Simulation summary

formula, space group, case, method, remark, result, experimental value
CuHfPdPt, I-4m2, (001) in-plane biaxial strain of +2.4%, optB88-vdW, without LO-TO splitting, top optical phonon 171 cm⁻¹, -
D022 zirconium trialuminide, -, -, hybrid DFT (HSE06), -, lowest optical phonon at the zone centre (negative if imaginary) 133.4 cm⁻¹, -
BaGaAlSe4, P4/nbm, +1.5% biaxial strain in the (001) plane, HSE06+BSE, -, refractive index at 589 nm with excitons 2.581, -
SrCa2AgN, P4/mmm, -, PET-OMAD-S (machine-learned potential), without LO-TO splitting, top optical phonon 284 cm⁻¹, -
Ga5PtSc3, P-62m, -, PET-OMat-S (machine-learned potential), -, lowest optical phonon at the zone centre (negative if imaginary) 90.19 cm⁻¹, -
Cd7Sn3, C2/m, -, PET-OMat-S (machine-learned potential), -, volume 24.7 Å³ per atom, -
Bi3CaSr, C2/c, -, DFT-PBEsol, -, density 7.612 g/cm³; mean distance to the nearest neighbour 3.296 Å; lattice constant a 9.110 Å; lattice constant b 9.270 Å; lattice constant c 8.958 Å; β of the conventional cell 119.5 °, -
CMgNiRh2, P4/mmm, "under biaxial strain of -2.4% in the (110) plane, other dimensions fixed", MACE-MPA-0 (machine-learned potential), -, "energy relative to the unstrained cell 18.14 meV/atom; mean in-plane stress, positive in tension -10.35 GPa", -
O11V2W2, R-3m, -, r2SCAN+D3(BJ), doubtful, hole mass (harmonic mean over directions) 2.139 m_e, -
TiAu2, P4/nmm, -, PBEsol+DMFT, -, theoretical band gap 0.00 eV, -
trigonal Se, P3121, -, r2SCAN+rVV10, doubtful: it relaxed to a cell whose proportions differ from the given one's by over 8%, volume 26.8 Å³ per atom, volume 26.10 Å³/atom (diffraction)
GaLaOSe2, Pca2_1, -, DFT (LDA), doubtful: it includes the strain energy of another functional's geometry, energy of formation -1.91 eV per atom, -
ordered InTe0.5Se0.5, P1, -, DFT (LDA), -, volume 27.4 Å³ per atom, -
AlO4W, C2/m, (010) in-plane biaxial strain of -0.5%, DFT (r2SCAN), -, lowest optical phonon at the zone centre (negative if imaginary) 154.0 cm⁻¹, -
Ag2CuSiTe4, I-42m, +3% strain applied along the [001] axis, PET-OMAD-S (machine-learned potential), -, volume 28.1 Å³ per atom, -
Au4CuSi, Cmmm, -, SCAN, doubtful: it includes the strain energy of another functional's geometry, energy of formation -0.02 eV per atom, -
TaNbV2O10, Amm2, -, WC, -, energy of formation -2.60 eV per atom, -
Cd3Hg2S5, I-4m2, -, DFT-PBEsol, without LO-TO splitting, top optical phonon 280 cm⁻¹, -
N2OZr2, I4/mmm, -, DFT-PBEsol, -, shear modulus (Hill average) 38.90 GPa; Young's modulus (Hill average) 107.8 GPa; elastic constant C11 190.2 GPa; elastic constant C12 131.0 GPa; elastic constant C13 127.6 GPa, -
HfPbPd, F-43m, -, PBEsol+DMFT, -, largest lasting moment of a d shell in the paramagnet 0.020 μB; largest instantaneous moment of a d shell 0.802 μB, -
BiIn2S6Sb, Pmn2_1, (100) in-plane biaxial strain of -0.75%, MACE-MPA-0 (machine-learned potential), -, "energy relative to the unstrained cell 0.363 meV/atom; mean in-plane stress, positive in tension -0.313 GPa", -
MgZn7O8, P3m1, -, DFT (r2SCAN), -, volume 11.8 Å³ per atom, -
Nb4Co3Ir5, P2/m, -, hybrid DFT (HSE06), -, net moment 0.37 μB per atom, -
LiNaSe, P4/nmm, -, mTASK, doubtful, hole mass (harmonic mean over directions) 0.861 m_e, -
AuCaSnZn2, I4mm, -, DFT-PBEsol, -, "density of states within about 0.2 eV of the Fermi level 0.425 states/eV per atom; Drude plasma energy (mean over directions) 6.184 eV; Drude plasma energy (in the basal plane) 5.895 eV; Drude plasma energy (along c) 6.726 eV; resistivity times mean free path, ρλ (mean over directions) 11.46 10⁻¹⁶ Ω m²; resistivity times mean free path, ρλ (in the basal plane) 11.77 10⁻¹⁶ Ω m²", -
cubic perovskite BaMoO3, Pm-3m, -, SG4, -, volume 12.9 Å³ per atom, -
BaAu2Sn2, P21/m, -, DFT (r2SCAN), -, energy of formation -0.64 eV per atom, -
CaNb2Pt2, I4/mmm, -, r2SCAN+SOC, -, volume 20.7 Å³ per atom, -
CoTi2, I4/mcm, -, DFT (r2SCAN), without LO-TO splitting, top optical phonon 295 cm⁻¹, -
ZnIn2Se4, P-42m, "+2% biaxial strain in the (001) plane, other dimensions held", r2SCAN+D4, -, "energy relative to the unstrained cell 5.931 meV/atom; mean in-plane stress, positive in tension 1.687 GPa", -
Ga2MgO6Si, I4/m, -, DFT (LDA), doubtful: it includes the strain energy of another functional's geometry, energy of formation -2.24 eV per atom, -
Ge2MgPtY, I-4m2, -, DFT-PBEsol, -, elastic constant C33 189.1 GPa; elastic constant C44 63.49 GPa; Poisson's ratio (Hill average) 0.280; longitudinal speed of sound in a polycrystal 4.694 km/s; transverse speed of sound in a polycrystal 2.593 km/s; elastic Debye temperature 326.3 K, -